Simulation summary

crystal  space group  case  method  mean atomic volume [Å³/atom]  experimental value
SnSi3C2Ge2  Cm  1.5 GPa  r2SCAN meta-GGA  16  -
C16H10O4S10  P-1  at 1 GPa  rev-vdW-DF2  12  C16H10O4S10 (P-1) at ambient pressure: volume = 13.41 Å³/atom (110 K, diffraction)
TiAu4  I4/m  +1% biaxial strain in the (001) plane  EAM (force field)  17  -
Ba2TiSnO6  Pmm2  -  DFT (PBEsol)  13  -